formula; space group; case; functional; remark; volume [Å³ per atom]; experiment
tetragonal Hg4ZnTe5; I-4m2, tetragonal; (110) biaxial strain, ε = +2.25%; DFT-PBE; -; 36.0; -
tetragonal PbO; -; -; rev-vdW-DF2; -; 20.5; volume = 19.83 Å³/atom (295 K, diffraction)
ScAlTe2H2; Pmm2; at 12 GPa; PET-OMat-S (machine-learned potential); doubtful: it relaxed to a cell whose proportions differ from the given one's by over 8%; 14.5; -
LiRhO2; Fd-3m; -; MACE-MPA-0 (machine-learned potential); -; 9.9; -
rhombohedral ZrTi3N4; R-3m, rhombohedral; -; PET-OMat-S (machine-learned potential); -; 10.2; -
tetragonal NbCoAl2; P4/mmm, tetragonal; -; PET-OMat-S (machine-learned potential); -; 14.6; -
Ga6N3AsP2; P31m; -; PET-OMat-S (machine-learned potential); -; 16.5; -
monoclinic SnGeSb4Se8; Cm, monoclinic; +0.5% uniaxial strain parallel to [100]; PET-MAD-S 1.6 (machine-learned potential); -; 29.1; -
tetragonal RhAuPb4; I422, tetragonal; -; DFT-PBE; -; 24.8; -
ZrHf2NbN4; Cmmm; -1.2% uniaxial strain along [010]; MACE-MPA-0 (machine-learned potential); -; 11.6; -
hexagonal WMoS2Se2; P-6m2, hexagonal; (0001) biaxial strain, ε = +2.4%; MACE-MPA-0+D3(BJ) (machine-learned potential); -; 20.0; -
rhombohedral MgI2; R-3m, rhombohedral; (0001) biaxial strain, ε = +1.5%; PBEsol+D3(BJ); -; 32.4; unstrained MgI2 (P-3m1): volume = 34.18 Å³/atom (150 K, diffraction)
trigonal ZnAl2SnO6; P-3m1, trigonal; (0001) biaxial strain, ε = -1%; PBE+D3(BJ); -; 11.3; -
trigonal NbMoN2; P-3m1, trigonal; -; WC; -; 10.3; -
tetragonal BaNi2As2; I4/mmm; +2.25% biaxial strain in the (001) plane; DFT-PBEsol; -; 19.7; -
orthorhombic Ti3W4; Fmmm, orthorhombic; -; DFT-PBE; -; 16.4; -
AuInI4; R-3m; -; PBE+D3(BJ); -; 33.5; -
hexagonal NaLiS; P6_3/mmc, hexagonal; -; DFT-PBEsol; -; 17.5; -
tetragonal TaIrCo2; P4/mmm, tetragonal; -; PET-OMat-S (machine-learned potential); -; 13.1; -
tetragonal Ba2SnTiO6; P4mm, tetragonal; -; rigid-ion Morse (force field); doubtful; 13.4; -
tetragonal Li4AgCl5; I4/mmm, tetragonal; -; DFT-PBE; -; 18.6; -
zinc-blende GaSb; F-43m; +3% uniaxial strain along [001]; PBE+D3(BJ); -; 29.7; -
rhombohedral LiCuO2; R-3m, rhombohedral; -; MACE-MPA-0 (machine-learned potential); not the ground state; 8.9; -
rhombohedral InSbSe3; R3m, rhombohedral; 2 GPa; PET-OMAD-S (machine-learned potential); -; 23.5; -